Simulation summary

SiF₄ (Pbcn, No. 60) was studied in HSE06, where its calculated bandgap energy equals 10.31 eV.

V3O4 (C2/c) was studied in r2SCAN+U, where its calculated bandgap energy equals 0.30 eV.

Re₅Os₄B (P6₃/mmc, No. 194) was studied in r²SCAN, where its calculated bandgap energy equals 0.00 eV.

Within HSE06, Mg₃SbP (R3c, No. 161) is found to have a calculated bandgap energy of 0.87 eV.

ordered NiHf₀.₅Zr₀.₅S₃ (R3̄m, No. 166) was studied in r2SCAN+rVV10, where its calculated bandgap energy equals 0.00 eV.

Cu₃Al₂₀Sb₂₁ (P3, No. 143) was studied in r²SCAN, where its calculated bandgap energy equals 1.05 eV.

BaAlO2(O2) (P-1) was studied in r²SCAN, where its calculated bandgap energy equals 0.46 eV.

Sr(OH)₂ (Aea2, No. 41) was studied in HSE06, where its calculated bandgap energy equals 5.61 eV.

ClF₅ (I4, No. 79) was studied in HSE06, where its calculated bandgap energy equals 5.41 eV.

Be₄SiN₄ (Cm, No. 8) was studied in HSE06, where its calculated bandgap energy equals 4.97 eV.

Cu(SCN)₂ (P1̄, No. 2) was studied in HSE06, where its calculated bandgap energy equals 2.23 eV. As measured, it has an optical gap of 1.3 eV (give or take 0.1, at an unstated temperature, by diffuse reflectance, on a powder).

Within HSE06, (NH₄)₂Rb₃Al₄TaF₂₂ (P1, No. 1) is found to have a calculated bandgap energy of 4.55 eV.